Computed values

formula, symmetry, system, experiment, theory, remark, result
Ba7Mn(BO3)6, "R-3, rhombohedral", -, -, r2SCAN+U and HSE06, -, electronic permittivity 3.31; ionic permittivity 8.84; refractive index 1.82; birefringence 0.032; reflectance below the gap 0.085; electronic polarisability 48.4 Å³ per formula unit
Li3TaO4, "P2/c, monoclinic", at 300 K, -, DFT-r2SCAN, -, lattice thermal conductivity (a) 3.4 W/(m K); lattice thermal conductivity (b) 3.1 W/(m K); lattice thermal conductivity (c) 4.1 W/(m K)
CdAl4P4Se, "R3m, rhombohedral", -, -, DFT-r2SCAN, signs depend on the cell's orientation, piezoelectric strain coefficient (d15) -0.5 pC/N; piezoelectric strain coefficient (d22) -0.4 pC/N; piezoelectric strain coefficient (d31) -0.4 pC/N; piezoelectric strain coefficient (d33) 1.0 pC/N
ScI3, "R-3, rhombohedral", at 600 K, -, r2SCAN+rVV10, -, frequency below which heat is carried in 100 nm grains (50%) 32 cm-1; frequency below which heat is carried in 100 nm grains (90%) 79 cm-1
ordered InSb0.25As0.75, "P-43m, cubic", at 600 K, -, r2SCAN+rVV10, -, median free path (heat carriers) 99 nm; median speed (heat carriers) 2.1 km/s; median lifetime (heat carriers) 53 ps
m-HfO2, -, -, bulk modulus 195 GPa (X-ray diffraction under pressure), DFT-r2SCAN, -, highest mode slope 3.2 cm-1/GPa; highest mode Gruneisen parameter 0.81; bulk modulus 195 GPa
CdZr4(PO4)6, "R-3, rhombohedral", CB electrons, -, r2SCAN + spin-orbit coupling, "The electrons are so heavy that they may hop rather than move in bands, which the calculation assumes", Seebeck coefficient at 600 K (doping 1e+18 per cm³) -726 μV/K; Seebeck coefficient at 600 K (doping 1e+19 per cm³) -528 μV/K; Seebeck coefficient at 600 K (doping 1e+20 per cm³) -328 μV/K; Seebeck coefficient at 600 K (doping 1e+21 per cm³) -111 μV/K
Rb3PbCl5, "Pnma, orthorhombic", -, -, r2SCAN+rVV10, -, mean on site force constant (Rb) 35 N/m; mean on site force constant (Pb) 71 N/m; mean on site force constant (Cl) 40 N/m
MnZr2TaO8, "C2/m, monoclinic", at 300 K, -, r2SCAN+U, -, frequency below which heat is carried in 100 nm grains (50%) 99 cm-1; frequency below which heat is carried in 100 nm grains (90%) 285 cm-1
Ca2GaGeN, P21/m, -, -, HSE06 + spin-orbit coupling, -, "undoped Seebeck coefficient (best conducting, 300 K) 527 μV/K; undoped Seebeck coefficient (best conducting, 600 K) 302 μV/K; undoped Seebeck coefficient (best conducting, 900 K) 232 μV/K; undoped Seebeck coefficient (second, 300 K) -379 μV/K; undoped Seebeck coefficient (second, 600 K) -239 μV/K; undoped Seebeck coefficient (second, 900 K) -182 μV/K"
MoRu3, "P-6m2, hexagonal", -, -, DFT-r2SCAN, -, mean linear thermal expansion at 300 K 7.2 ppm/K; mean linear thermal expansion from 300 to 1000 K 7.6 ppm/K; fully quasi harmonic thermal expansion at 300 K 7.5 ppm/K; electrons part of thermal expansion 0.1 ppm/K; mean Gruneisen parameter at 300 K 2.34; thermal pressure at 300 K 6.7 MPa/K
cubic perovskite LaCuO3, -, -, -, DFT-r2SCAN, has imaginary modes, most imaginary phonon frequency -163 cm-1